Simulation summary

Formula & Space group & System & Method & Remark & Result & observed \\
\hline
SnSi11 & C2 & - & r²SCAN & - & lattice constant a 12.35 Å; lattice constant b 5.531 Å; lattice constant c 7.819 Å; density 2.801 g/cm³; mean distance to the nearest neighbour 2.369 Å; mean distance from Sn to its 4 nearest neighbours 2.550 Å & - \\
YTaCl8 & P2 & - & r²SCAN+rVV10 & - & theoretical band gap 2.3 eV & - \\
I-WCu2S4 & I-42m & two-dimensional crystal, 1 layer & HSE03 & - & theoretical band gap 2.3 eV & WCu2S4 (I-42m): optical gap 2.1 eV (roughly, at an unstated temperature, by diffuse reflectance, on a powder) \\
TiHfO4(010) slab & P21212 & 10.1 Å film & r²SCAN & - & mean distance to the nearest neighbour 1.895 Å; distance between the film's outermost nuclei 9.277 Å; shortest distance between two atoms 1.806 Å & - \\
TiCs2Cl4Br2(110) slab & Imm2 & 18.0 Å film & PBE & - & theoretical smallest direct gap 1.793 eV & - \\
Ta4CN3 & Fmm2 & - & PBEsol & - & mean distance from N to its 6 nearest neighbours 2.226 Å & - \\
alpha-ZrSi & Pnma & under -0.75% of biaxial strain in the (010) plane & PBEsol & - & density of states within about 0.4 eV of the Fermi level 0.318 states/eV per atom & - \\
Sn2SiGeO8 & Immm & neutral O vacancy (next to 1 Si and 2 Sn), 24-atom cell & HSE06@PBE & - & theoretical widest gap near the Fermi level 2.182 eV; theoretical gap between filled and empty levels 2.182 eV & - \\
Co3Se4 & - & (001)-cut slab, about 11 Å thick, with Te for the outermost Se & PBEsol & - & density of states within about 0.2 eV of the Fermi level 0.877 states/eV per atom & - \\
Mo2WNb2(110) slab & C2/m & 8.5 Å film & PBEsol & - & surface energy 3.2 J/m2 & - \\
AlB2-type TiB2(11-20) slab & - & 10.6 Å film & SevenNet-0 (machine-learned potential) & - & surface energy 3.3 J/m2 & - \\
AuCu3-type Pd3Lu & - & neutral Lu vacancy, 32-atom cell & r²SCAN & doubtful & density of states within about 0.4 eV of the Fermi level 0.629 states/eV per atom & - \\
NaCl-type NaH(001) slab & - & 16.8 Å film & PET-MAD-S 1.6 (machine-learned potential) & - & surface energy 0.3 J/m2 & - \\
ZrCrN2(110) slab & P4/mmm & 8.8 Å film & MACE-MPA-0 (machine-learned potential) & - & surface energy 1.1 J/m2 & - \\
Ga2CdLi & P2/m & neutral Ga vacancy (site 2 of 2), 24-atom cell, from the pure elements & PBEsol & - & formation energy 0.5 eV & - \\
CoFe2Mn(110) slab & P4mm & 7.9 Å film & PET-OMat-S (machine-learned potential) & - & surface energy 2.4 J/m2 & - \\